- rock-salt erbium monoantimonide (Fm-3m, no. 225): r2SCAN+rVV10 (remark: 4f levels left out) calculated bandgap 0.00 eV
- Ca2PtTiO6 (calcium platinum titanium oxide) (P21/c, no. 14): HSE06 calculated bandgap 2.69 eV
- Sn3O2F2 (C2/c): HSE06 calculated bandgap 1.31 eV
- Na12Mg2In8Ge2Se5S19 (Pm, no. 6): HSE06 calculated bandgap 0.82 eV
- Al2O3 (aluminium oxide) (P63/mmc, no. 194): HSE06 calculated bandgap 6.23 eV; vs lab value: Al2O3 (sapphire, R-3c): band gap 9.0 eV
- Sr2PdO3 (strontium palladium oxide) (Immm, no. 71): HSE06 calculated bandgap 2.05 eV
- H2Si2O3 (HSQ) (C2, no. 5): r2SCAN+D4 calculated bandgap 7.31 eV
- GaSbO4 (gallium antimonate) (P21/c, no. 14): G0W0 with spin-orbit coupling calculated bandgap 3.75 eV
- Ta2Mo2O11 (C2/m): r2SCAN+rVV10 calculated bandgap 1.57 eV
- MgWO4 (C2/m): HSE06 calculated bandgap 5.86 eV; vs lab value: MgWO4 (wolframite, monoclinic, P2/c): band gap 4.06 eV
- Na(NH3)I (P21/m, no. 11): r2SCAN+rVV10 calculated bandgap 4.06 eV
- Ni-Ir-Au compound Ni2Ir5Au2 (P-3m1, no. 164): r2SCAN calculated bandgap 0.00 eV
- Zr6Al6C9Sb2 (R-3m, no. 166): r2SCAN+rVV10 calculated bandgap 0.00 eV
- Ba-Cu-Ga compound BaCu2Ga (R-3m, no. 166): PBEsol calculated bandgap 0.00 eV
- RbBa3V2ReO12 (P-3m1): r2SCAN calculated bandgap 3.25 eV
- MgVS2 (magnesium vanadium sulfide) (R-3m, no. 166): HSE06 calculated bandgap 2.91 eV
- Nd4Si4O5N6 (P213, no. 198): HSE06 (remark: 4f levels left out) calculated bandgap 4.82 eV
- Na2HgTe (sodium mercury telluride) (Fm-3m, no. 225): DD-r2SCANH with spin-orbit coupling calculated bandgap 1.34 eV
- Na5WSbS8 (P-4): HSE06 calculated bandgap 2.76 eV
- Ca5Ag12CdTe12 (calcium silver cadmium telluride) (P-31m, no. 162): HSEsol calculated bandgap 0.80 eV
- Ag2HgSiSeS3 (Cm, no. 8): G0W0 with spin-orbit coupling calculated bandgap 1.41 eV
- Gd7Cu16ZnO32 (P1): r2SCAN+U calculated bandgap 0.47 eV
- La2IrAs2 (P63/mmc): r2SCAN+rVV10 calculated bandgap 0.00 eV
- LaLuO3 (lanthanum lutetium oxide) (R-3, no. 148), spin polarisation off: HSE06 calculated bandgap 4.76 eV; vs lab value: LaLuO3 (perovskite, Pnma): optical gap 5.6 eV
- K4CaI6 (potassium calcium iodide) (R-3c, no. 167): HSE06 calculated bandgap 4.82 eV
- perovskite strontium metagermanate, start: r²SCAN: GW (G₀W₀@r2SCAN) calculated bandgap 2.58 eV; vs lab value: band gap 2.7 eV (cubic perovskite)
- CsIn2SbSe2 (P-4m2, no. 115): r2SCAN+rVV10 calculated bandgap 0.54 eV
- ZnBeTe2 (zinc beryllium telluride) (Pna21, no. 33): HSE06 calculated bandgap 2.78 eV
- CdAl2Te4 (cadmium aluminum telluride) (Pc, no. 7): HSE06 calculated bandgap 2.55 eV
- Sr19In2Sn19O40 (strontium indium tin oxide) (C2, no. 5): HSE06+D3 calculated bandgap 0.42 eV
- Ba2DyTaO6 (barium dysprosium tantalum oxide) (I4/m, no. 87): DD-RSH-CAM (remark: 4f levels left out) calculated bandgap 6.29 eV
- Zn8In3Ga5O20 (zinc indium gallium oxide) (R3m, no. 160): DD-RSH-CAM with spin-orbit coupling calculated bandgap 4.42 eV